Simulation summary

| Compound | Space group | System | Method | Remark | Result | experimental value |
|---|---|---|---|---|---|---|
| MgGaAlO4 | #74 | - | MACE-MPA-0 (machine-learned potential) | without LO-TO splitting | highest optical phonon frequency at Γ 692 cm^-1 | - |
| Zr3Ti3Ge2Sb | #189 | - | HSE06 | - | mean atomic volume 19 Å³/atom | - |
| RuRh4Al5 | #123 | on the lattice of RuCo4Al5 | HSE06 | - | average DOS within approximately ±0.2 eV of the Fermi level 0.140 states/eV per atom | - |
| BaO | #186 | - | r2SCAN+rVV10+SOC | - | mean atomic volume 24 Å³/atom | - |
| SrCuAl3 | Fmm2 | - | SCAN+rVV10 | - | average DOS within approximately ±0.4 eV of the Fermi level 0.365 states/eV per atom | - |
| CaPtAs2O8 | #12 | - | PBEsol | - | B0 65 GPa | - |
| K4H2ClBr | #10 | -3% biaxial strain in the (001) plane | HSE06 | without LO-TO splitting | highest optical phonon frequency at Γ 642 cm^-1 | - |
| TaAg2Cu3 | #99 | - | r2SCAN | - | D_calc 11.23 g/cm^3; mean nearest-neighbour (NN) spacing 2.624 Å; unit-cell parameter a 2.802 Å; cell length c 11.06 Å; ⟨d⟩ from the Cu site to its 12 NNs 2.684 Å | - |
| Ir2PdSi2 | #127 | on the lattice of Co2PdSi2 | r2SCAN | - | mean nearest-neighbour (NN) spacing 2.351 Å; ⟨d⟩ from the Ir site to its 13 NNs 2.577 Å | - |
| AlMo7 | P4/mmm | - | r2SCAN | - | D_calc 9.359 g/cm^3; mean nearest-neighbour (NN) spacing 2.710 Å; unit-cell parameter a 4.422 Å; cell length c 6.340 Å; ⟨d⟩ from the Al site to its 8 NNs 2.741 Å | - |
| Cs2Na2TiTe4 | #21 | - | MACE-MPA-0 (machine-learned potential) | without LO-TO splitting | highest optical phonon frequency at Γ 284 cm^-1 | - |
| SnGe5P6 | #8 | - | rVV10 | without LO-TO splitting | highest optical phonon frequency at Γ 345 cm^-1 | - |
| TeO3 | #167 | - | DD-PBE0 | - | calculated smallest direct gap 3.216 eV | - |
| Mg3TaN3 | #63 | +1% biaxial strain in the (100) plane | r2SCAN+SOC | doubtful: the gap is so narrow that the bands may be crossed or inverted | calculated Eg 0.1 eV | - |
| HfSi5C6 | R3 | - | RPA@r2SCAN | - | formation energy -0.2 eV per atom | - |
| Rb2Li2ThO4 | #12 | - | MACE-MPA-0 (machine-learned potential) | - | mean atomic volume 18 Å³/atom | - |
| Nb2VMo | #225 | - | r2SCAN | without LO-TO splitting | highest optical phonon frequency at Γ 253 cm^-1 | - |
| AlScGe2O7 | #5 | - | r2SCAN0 | - | calculated Eg 7.1 eV | - |
| NaZr2BiTe2 | #166 | - | MACE-MPA-0 (machine-learned potential) | - | mean atomic volume 28 Å³/atom | - |
| Ba2Ga4SeS3Te4 | #6 | - | PBEsol | - | hole effective mass (harmonic mean over directions) 0.591 m_0; Hill shear modulus 15.87 GPa; isotropic Young's modulus in the Voigt–Reuss–Hill (VRH) scheme 40.14 GPa; frequency of the highest optical mode at Γ in the computed cell 342.4 cm^-1; energy of mixing ΔE_mix (reference states: BaGa2Se2Te2 and BaGa2S2Te2, both in space group Cccm) -0.227 meV atom⁻¹; Poisson's ratio (Voigt–Reuss–Hill average) 0.265 | - |
| LuTaO4 | #13 | +0.8% uniaxial strain along [010] | PBEsol | - | mean atomic volume 12 Å³/atom | unstrained LuTaO4 (P2/c): volume = 11.92 Å³/atom (diffraction) |
| NbCr7 | #139 | - | HSE06 | - | lowest Γ-point phonon frequency excluding acoustic modes (imaginary reported as negative) 166.6 cm^-1 | - |
| VWCN | #6 | - | PBEsol | - | D_calc 11.53 g/cm^3; mean nearest-neighbour (NN) spacing 2.110 Å; unit-cell parameter a 4.876 Å; lattice parameter b 2.744 Å; cell length c 5.617 Å; conventional-cell β 90.03 degrees | - |
| ScTiMo4 | #216 | - | r2SCAN | - | D_calc 7.579 g/cm^3; mean nearest-neighbour (NN) spacing 2.794 Å; unit-cell parameter a 7.475 Å; ⟨d⟩ from the Ti site to its 16 NNs 3.134 Å | - |
| fluorite-type SnO2 | Fm-3m | - | PBEsol | - | mean atomic volume 11 Å³/atom | SnO2 (P42/mnm): volume = 11.91 Å³/atom (diffraction) |
| Y2O2Te | #139 | -1.6% biaxial strain in the (110) plane | r2SCAN | - | mean atomic volume 19 Å³/atom | - |
| ordered Mg0.2Cd0.8Te | #160 | - | r2SCAN+rVV10 | - | mean atomic volume 34 Å³/atom | - |
| La2N | P4/mmm | on the lattice of La2O | r2SCAN | - | average DOS within approximately ±0.2 eV of the Fermi level 0.707 states/eV per atom; mean Fermi velocity ⟨vF⟩ 4.888 10⁵ m/s; intraband plasma frequency ωp (isotropic average) 5.098 eV; free-carrier plasma energy in the ab plane 5.217 eV; ħω_p,c 4.852 eV; bulk resistivity × MFP, directional mean 11.54 10⁻¹⁶ Ω m² | - |
| V5W4 | #164 | - | mBEEF | - | average DOS within approximately ±0.2 eV of the Fermi level 0.927 states/eV per atom | - |
| 211 MAX phase Ta2AlC | - | +2.4% biaxial strain in the (10-10) plane, other dimensions held | PBEsol | - | average DOS within approximately ±0.2 eV of the Fermi level 0.364 states/eV per atom; elastic strain energy 23.35 meV atom⁻¹; avg. in-plane stress (+ = tension) 10.24 GPa | - |
| GaBP2 | #8 | - | GAM | - | formation energy -0.1 eV per atom | - |
| Mg3PbSe4 | #121 | - | rMS-RPBEl | - | mean atomic volume 30 Å³/atom | - |